We ran r2SCAN-L on La$_{4}$Y$_{4}$Sc [I4/mmm] and found that its mean density of states in a window of roughly ±0.2 eV centred on E$_{F}$ is 1.765 states/eV per atom. When a neutral Ta-on-Zr antisite in Zr4TaN4 [I4/m] (36-atom cell) is calculated with r2SCAN, the mean outward displacement of first-shell atoms from the defect site is -0.045 Å and the maximum host-atom displacement Δr$_{max}$ is 0.055 Å. We ran HSE06 on a C dopant on an O site (C$_{O}$) (4-fold site) in güggenite (MgCu$_{2}$O$_{3}$) (on 1 of 24 sublattice sites) and found that its mean density of states in a window of roughly ±0.4 eV centred on E$_{F}$ is 0.198 states/eV per atom. We ran PBEsol on MnFeAl$_{4}$ [P4/mmm] and found that its aggregate shear-wave velocity V$_{S}$ is 4.655 km/s and its Θ$_{D}$ (elastic) is 657.0 K. When the (1 0 0) face of RbAuS$_{2}$ [Cmcm] (film thickness 14.2 Å) is calculated with PBEsol, the VBM depth below vacuum is 4.4 eV. When a neutral vacancy on the Ge sublattice (V$_{Ge}$) in ordered RuGe$_{0.5}$Sn$_{0.5}$ [P4/mmm] (simulation box of 32 atoms) is calculated with HSE03, the mean density of states in a window of roughly ±0.4 eV centred on E$_{F}$ is 0.253 states/eV per atom. We ran HSE06 on Zr substituting for Pt in PtS [P42/mmc] (1 in 16) and found that its computed largest eigenvalue gap in the neighborhood of the Fermi level is 1.126 eV and its computed energy of the lowest unoccupied state relative to the highest occupied state is 0.000 eV. Measurements on PtS (tetragonal, B17, P42/mmc) find a band gap of 0.64 eV (polycrystal, thermal gap, p-type). When the (110) surface of Ir3PtAl4 [P4/mmm] (8.2 Å film) is calculated with r2SCAN+SOC, the computed bandgap energy is 0.0 eV. We ran PET-OMat-S (machine-learned potential) on a Mg dopant on a Si site (Mg$_{Si}$) in L12 trinickel silicide (on 1 of 8 sublattice sites) and found that its ΔE$_{sub}$ is 1.4 eV. We ran LDA on the (10$\bar{1}$1) face of Ti$_{2}$Au$_{2}$C [R$\bar{3}$m] (film thickness 10.5 Å) and found that its E$_{vac}$ − E$_{F}$ is 3.8 eV. We ran rVV10 on a neutral Se vacancy (site 3 of 7) in Hf3SnSSe7 [P3m1] (36-atom cell) (remark: doubtful: the moment doesn't fit the electron count, so bands are partly filled on this k-mesh) and found that its net magnetic moment of the simulation cell (spin only) is 1.744 μB and its max. atomic spin moment m$_{s}$ is 0.250 μB. When ScTi$_{4}$Rh$_{5}$ [P4/mmm] is calculated with PBEsol, the bulk modulus B$_{0}$ is 191 GPa. When a Cd dopant on an Al site (Cd$_{Al}$) (5-fold site) in BaZnAl$_{3}$ [I4mm] (on 1 of 15 sublattice sites) is calculated with HSE06, the ΔE$_{sub}$ is 0.3 eV. When a neutral vacancy on the Mg sublattice (V$_{Mg}$) in MgCu$_{2}$ [P6$_{3}$/mmc] (supercell of 36 atoms, under copper-rich conditions) is calculated with r2SCAN+rVV10 (remark: doubtful), the E$_{form}$ is 1.6 eV. We ran PET-OMat-S (machine-learned potential) on a Co dopant on a Ni site (Co$_{Ni}$) in Ni$_{6}$CuIn$_{5}$ [P$\bar{6}$m2] (on 1 of 18 sublattice sites) and found that its ΔE$_{sub}$ is 0.5 eV. We ran r2SCAN on the (1 0 0) face of La$_{3}$Ni [Pnma] (film thickness 3.5 Å) and found that its mean nearest-neighbor separation is 2.657 Å, its geometric slab thickness excluding atomic radii is 3.347 Å and its shortest interatomic distance is 2.411 Å. When a neutral vacancy on the Sb sublattice (V$_{Sb}$) (site 1 of 2) in ordered GaAs$_{0.25}$Sb$_{0.75}$ [P$\bar{4}$m2] (32 atoms per supercell, pure elements as reference) is calculated with LDA, the E$_{form}$ is 2.9 eV. When CaAg$_{2}$ [Imma] is calculated with mBEEF, the mean density of states in a window of roughly ±0.4 eV centred on E$_{F}$ is 0.392 states/eV per atom. When Au substituting for Ir in Nb6IrNi [Pm-3] (1 in 4) is calculated with OFR2, the mean density of states in a window of roughly ±0.4 eV centred on E$_{F}$ is 0.979 states/eV per atom. We ran HSE06 on the (100) surface of Cs3AgF4 [Immm] (6.0 Å film) and found that its EA is 1.4 eV. When FeCoPd2As2 [P-4m2] is calculated with r2SCAN (remark: doubtful), the magnetic moment is 0.2 μB per atom. When a Zn dopant on a Ge site (Zn$_{Ge}$) in germanium diselenide [I$\bar{4}$2d] (on 1 of 10 sublattice sites) is calculated with HSE06, the computed largest eigenvalue gap in the neighborhood of the Fermi level is 2.031 eV, the computed energy of the lowest unoccupied state relative to the highest occupied state is 0.000 eV, the net magnetic moment of the simulation cell (spin only) is 2 μB and the max. atomic spin moment m$_{s}$ is 0.243 μB. In the lab, undoped GeSe2 (amorphous) shows an optical gap of 2.25 eV. We ran rVV10 on Cu$_{5}$Ge [Cmmm] and found that its mean density of states in a window of roughly ±0.4 eV centred on E$_{F}$ is 0.320 states/eV per atom. We ran PBEsol on Co substituting for Si in B20 NiSi [P213] (1 in 16) and found that its ΔE$_{sub}$ is -1.1 eV. We ran LDA+U on DyCuAs$_{2}$ [P4/nmm] and found that its spin polarization around the Fermi energy is 1.90 % and its max. atomic spin moment m$_{s}$ is 5.008 μB. In experiments on it, the ordered moment is 10 μB (for Dy, give or take 1, at 2.5 K, by neutron diffraction, on a polycrystal). We ran PBEsol on a slab model of the (10$\bar{1}$0) surface of Hf$_{6}$Sn$_{2}$Ge (thickness ≈ 13 Å, indices referred to the ordered cell) and found that its E$_{vac}$ − E$_{F}$ is 4.1 eV. When a W dopant on a vanadium site (W$_{V}$) in a sheet of PtV$_{2}$S$_{6}$ (on 1 of 6 sublattice sites) is calculated with vdW-DF2, the mean density of states in a window of roughly ±0.4 eV centred on E$_{F}$ is 0.306 states/eV per atom. We ran HSE06 on Ag2HgGeS2Te2 [C2] and found that its computed bandgap energy is 0.8 eV. We ran r2SCAN on BaPdO$_{3}$ [C2/m] (remark: doubtful) and found that its electron effective mass m* is 1.16 m0. We ran PBEsol on the (0 0 1) face of MgCu$_{4}$P$_{2}$ [P4$_{2}$/mnm] (film thickness 3.7 Å) and found that its E$_{vac}$ − E$_{F}$ is 4.1 eV. We ran HSE06 on a Si dopant on a C site (Si$_{C}$) (site 1 of 2) in dimolybdenum carbide [P$\bar{3}$1m] (on 1 of 9 sublattice sites) and found that its mean density of states in a window of roughly ±0.4 eV centred on E$_{F}$ is 0.444 states/eV per atom. When the (0 1 0) face of Mg$_{2}$GeSiO$_{6}$ [P2$_{1}$/c] (film thickness 7.6 Å) is calculated with MS0 (remark: doubtful: it includes the strain energy of another functional's geometry), the surface energy is 1.4 J/m^2.